DFT results

tetragonal WO3 (P-421m), ε_biax = +2.4% in the (001) plane
functional: GGA-PBE
volume per atom: 14.5 A^3/atom
experimental value: unstrained WO3 (P21/c): volume 13.24 Å³/atom (diffraction)

monoclinic B2NP (Cm)
functional: revPBE
remark: doubtful: it includes the strain energy of another functional's geometry
ΔE vs. R3m order: -14.92 meV per atom

orthorhombic Si2As2O (Cmc21), ε_biax = -1.5% in the (100) plane
functional: GGA-PBEsol
hole eff. mass (directional harmonic avg.): 0.554 m₀
E(ε) − E(0): 1.663 meV per atom
average in-plane stress (tensile positive): -0.831 GPa

ScYO3 (P3m1)
functional: BLYP
volume per atom: 13.0 A^3/atom

monoclinic HgZnK4Cl8 (Pm)
functional: vdW-DF-cx
volume per atom: 29.3 A^3/atom

orthorhombic PdLu4Ge8 (Pmm2)
functional: GGA-PBE
theoretical VBM–CBM gap: 0.00 eV

orthorhombic Ga2PAs (Pmn21), uniaxial strain ε = +1.6% along [010]
functional: GGA-PBE
theoretical direct gap E_g,dir: 1.063 eV
experimental value: GaP0.5As0.5 (alloy, F-43m): smallest direct gap 2.04 eV (polycrystal, 1e+17 carriers per cm³, 300 K, electroreflectance)

HgSbSe2 (R-3m)
functional: GGA-PBEsol
volume per atom: 24.8 A^3/atom